GdCu2In (Fm-3m): calculated and measured properties

Lattice constant a
- calculated, GGA-PBEsol: 6.572 Å
- lab: 6.643 Å (diffraction)
- lab: 6.641 Å (MnCu2Al type)
- lab: 6.664 Å (polycrystal, 298 K, powder X-ray diffraction)

Volume
- calculated, PET-OMat-S (machine-learned potential): 18.53 Å³/atom
- calculated, HSE12s: 18.91 Å³/atom
- calculated, GGA-PBEsol: 17.74 Å³/atom
- calculated, r²SCAN: 18.26 Å³/atom
- calculated, MS-PBEl: 18.16 Å³/atom
- calculated, HSE: 18.73 Å³/atom
- calculated, LDA+U: 17.14 Å³/atom
- calculated, GGA-PBE: 18.79 Å³/atom
- lab: 18.31 Å³/atom (diffraction)
- lab: 18.32 Å³/atom (diffraction)